According to LDA, ScZnInO4 (R3m) has a second-order elastic constant C33 of 243.4 GPa, a second-order elastic constant C44 of 53.86 GPa, a Poisson's ratio (Hill) of 0.350, a speed of sound (longitudinal, polycrystalline) of 6.612 km/s, an isotropic aggregate V_S of 3.174 km/s and a θ_D^el of 460.6 K. At the LDA level, wurtzite AlN (P63mc) shows a volume of 10 Å³ per atom. Experiment gives it a volume of 10.43 Å³/atom (diffraction). According to HSE06, Cr₂OTeI₂ (Pmm2) has a magnetic moment per atom of 1.0 μ_B/atom. According to PBE, LuMn₅Sn (Pnma) has a highest spin magnetic moment among all atomic sites of 2.610 μB. At the PBE level, 3C-SiC (F4̄3m) (+1.2% shear strain between [001] and [110]) shows a mean distance to the closest neighbouring atom of 1.893 Å, a minimum distance from Si to its nearest neighbors of 1.893 Å and a maximum first-shell bond length around silicon of 1.906 Å. At the GFN1-xTB (tight binding) level, ordered In₀.₅Ga₀.₅N (Cm) (+3% uniaxial strain along [100], other dimensions held) shows an energy difference ΔE with respect to the unstrained lattice of 5.887 meV atom⁻¹ and an axial stress under uniaxial loading (tensile positive) of 4.116 GPa. According to PBEsol, Y₃AlO₆ (Cm) has a reciprocal of the direction-averaged inverse hole effective mass of 2.792 m0. At the r2SCAN level, Ga₂BN₃ (R3) shows a volume of 9 Å³ per atom. According to rVV10, B₂NAs (P4̄m2) (-1.5% uniaxial strain along [001]) has a volume of 10 Å³ per atom. According to PBE, GeSiS4 (I-4) (+3.6% uniaxial strain along [110]) has an energy difference ΔE with respect to the unstrained lattice of 2.242 meV atom⁻¹ and an axial stress under uniaxial loading (tensile positive) of 0.824 GPa. According to PBEsol, Li₂IrO₃ (C2/m) (+3% uniaxial strain along [001], other dimensions held) has a mean distance to the closest neighbouring atom of 1.879 Å, a minimum distance from O to its nearest neighbors of 1.792 Å and a maximum first-shell bond length around oxygen of 2.427 Å. At the PBE+U level, suzukiite (BaVSi₂O₇) shows a formation enthalpy of -3.1 eV atom⁻¹. According to PET-OMat-S (machine-learned potential), NbCo₂Ni (Pmm2) has a volume of 13 Å³ per atom. According to GW (G0W0@PBE), rock-salt PbSe (Fm-3m) (at 4 GPa) has a calculated band gap of 0.5 eV. In experiments on PbSe (Fm-3m) at ambient pressure, the band gap is 0.27 eV (approximate). At the r2SCAN level, rock-salt BaSe (Fm-3m) shows a volume of 37 Å³ per atom. When BaSe (Fm-3m) is measured, the volume is 35.94 Å³/atom (diffraction). According to r2SCAN, TaNbCo₃Ga (P6̄m2) (-0.8% uniaxial strain along [0001]) has a calculated band gap of 0.0 eV.